DFT results

Q: What does vdW-DF-cx give for Sr2Bi2Te5 in No. 164?
A: The formation energy from the elements is -0.88 eV/atom.

Q: What does r2SCAN+rVV10 give for the (10-1) surface plane of PbTi2O6 in No. 12 (remark: about 0.3 eV more on a face of like energy)?
A: The EA (semi-local DFT) is 6.11 eV and the semi-local DFT ionization potential (IP) is 7.55 eV.

Task: estimate the BEEF-vdW, on RPBE's structures result for the (001) surface plane of Hf3FeSi3 in No. 12 (slab: large).
Answer: CO adsorption energy (BEEF-vdW) -1.48 eV

Task: estimate the HSE06+D3 result for BaZnPF in No. 129.
Answer: volume per atom 19.5 A^3/atom
Measurements on it find a volume of 20.42 Å³/atom (293 K, diffraction).

Q: What does r2SCAN give for La2Rh2Zn15 in No. 12?
A: The crystallographic density Dx is 7.82 g/cc, the E_compound − E_competing phases is 14 meV per atom, the cohesive energy (E_coh) is 2.51 eV/atom and the density of states at the Fermi energy is 0.40 per eV per atom.

Task: estimate the r2SCAN result for the (100) surface plane of SrCaMgTeO6 in No. 7.
Answer: γ_surf 1.44 J/m²

Q: What does r2SCAN give for MoSi2-type Zr2Pd?
A: The bulk modulus K is 130 GPa.

Q: What does r2SCAN give for Zn2Al3CrO8 in R-3m (remark: the magnetic order is undecided)?
A: The total magnetic moment per atom is 0.21 μB/atom.

Q: What does r2SCAN give for cubic dysprosia?
A: The shear modulus G is 68 GPa and the Young's modulus E is 177 GPa.
In experiments on it, the shear modulus is 64.4 GPa (Mn2O3 type, polycrystal, 298 K, resonance) and the Young's modulus is 170.5 GPa (ceramic, pore-free).

Task: estimate the r2SCAN result for Au3Al in No. 221.
Answer: formation energy from the elements -0.16 eV/atom

Task: estimate the r2SCAN result for GaAlP2 in I-42d.
Answer: total magnetic moment per atom 0.00 μB/atom

Q: What does r2SCAN+U give for GeV3O9 in Cc?
A: The crystallographic density Dx is 3.24 g/cc and the E_compound − E_competing phases is 54 meV per atom.

Q: What does HSE06 give for half-Heusler ZrIrAs in F-43m?
A: The calculated smallest direct gap is 1.06 eV and the calculated SOC-corrected band gap is 0.87 eV.

Task: estimate the the study of a defect (r2SCAN, against HSE06's band edges) result for nickel in an interstitial position in AgCuCdGeSe4 in No. 82.
Answer: mid-gap defect formation energy in the most favourable chemical-potential limit 1.53 eV and interstitial formation energy at mid-gap (elemental reference) 1.00 eV

Task: estimate the r2SCAN result for GaSiTe in P-3m1.
Answer: total magnetic moment per atom 0.00 μB/atom

Q: What does r2SCAN give for CdAlSbTe in R3m?
A: The bulk modulus K is 47 GPa.

Task: estimate the r2SCAN result for Sr7Mg16CrO24 in No. 8.
Answer: volume per atom 12.2 A^3/atom

Task: estimate the r2SCAN+rVV10 result for Mg2CdZn2Te5 in No. 119.
Answer: calculated Eg 1.91 eV

Task: estimate the r2SCAN result for titanium oxysulfate (TiO(SO4)) in No. 62.
Answer: calculated Eg 2.59 eV

Task: estimate the r2SCAN+rVV10 result for TeBrCl in No. 14.
Answer: formation energy from the elements -0.34 eV/atom

Q: What does r2SCAN+rVV10 give for the (001) surface plane of Ba2Sb3 in No. 14 (remark: may be polar)?
A: The γ_surf is 0.60 J/m².

Task: estimate the r2SCAN+rVV10 result for Cu8Mg16In7WSe32 in P1.
Answer: volume per atom 25.0 A^3/atom

Q: What does r2SCAN+rVV10 give for CdSn2Te3 in P-3m1?
A: The formation energy from the elements is -0.32 eV/atom.

Q: What does r2SCAN give for Ca10Rh4O in No. 2 (no spin)?
A: The volume per atom is 25.3 A^3/atom.